{"compound": "thorianite (thoria)", "method": "RPBE", "cell length a [Å]": 5.650, "measured": "a = 5.59 Å (cubic)"}
{"compound": "Y5Sn3", "space_group": "P6_3/mcm", "method": "HSEsol", "cell length a [Å]": 8.869, "c [Å]": 6.507, "measured": "a = 8.902, c = 6.536 Å (hexagonal, hP16)"}
{"compound": "Ba3Cr2O8", "space_group": "R-3m", "method": "r2SCAN+D3", "cell length a [Å]": 5.719, "c [Å]": 21.338, "measured": "a = 5.73, c = 21.368 Å (hexagonal (rhombohedral) high-temperature phase, 200 K, hexagonal setting, neutron powder diffraction)"}
{"compound": "Ni2B", "space_group": "I4/mcm", "method": "revTPSS", "cell length a [Å]": 4.918, "c [Å]": 4.198, "measured": "a = 4.991, c = 4.247 Å (C16)"}
{"compound": "NdTe2", "space_group": "P4/nmm", "method": "RPBE", "cell length a [Å]": 4.564, "c [Å]": 9.246, "measured": "a = 4.377, c = 9.06 Å (Cu2Sb type)"}
{"compound": "ZrGeTe4", "space_group": "Cmc2_1", "method": "BEEF-vdW", "cell length a [Å]": 4.047, "cell length b [Å]": 16.965, "c [Å]": 11.249, "measured": "a = 3.986, b = 15.95, c = 11.021 Å (orthorhombic layered, single crystal XRD, on the paper's own axes)"}
{"compound": "Cs2Ba3(P2O7)2", "space_group": "P212121", "method": "optB86b-vdW", "cell length a [Å]": 9.004, "cell length b [Å]": 9.554, "c [Å]": 18.757, "measured": "a = 9.017, b = 9.606, c = 18.689 Å (296 K, diffraction, on the paper's own axes)"}
{"compound": "TlCr5Se8", "space_group": "C2/m", "method": "LAK", "cell length a [Å]": 19.282, "cell length b [Å]": 3.731, "c [Å]": 9.267, "β angle [degrees]": 105.42, "measured": "a = 18.699, b = 3.594, c = 8.942 Å (diffraction, on the paper's own axes)"}
{"compound": "lanthanum copper oxyselenide (LaCuOSe)", "space_group": "P4/nmm", "method": "r2SCAN+D4", "cell length a [Å]": 4.044, "c [Å]": 8.760, "measured": "a = 4.067, c = 8.797 Å (powder, X-ray diffraction)"}
{"compound": "double perovskite barium zinc tungstate", "method": "r2SCAN+rVV10", "cell length a [Å]": 8.095, "measured": "a = 8.122 Å (experimental value quoted from Iwakura et al.)"}
{"compound": "nickel(II) carbonate (NiCO3)", "space_group": "R-3c", "method": "r2SCAN+D3", "remark": "D3 may have made this false", "cell length a [Å]": 4.585, "c [Å]": 14.563, "measured": "a = 4.598, c = 14.723 Å (calcite type, 299 K, X-ray diffraction)"}
{"compound": "hexagonal Sc3In", "space_group": "P63/mmc", "method": "revPBE+D3", "cell length a [Å]": 6.291, "c [Å]": 5.122, "measured": "a = 6.421, c = 5.183 Å (D0_19)"}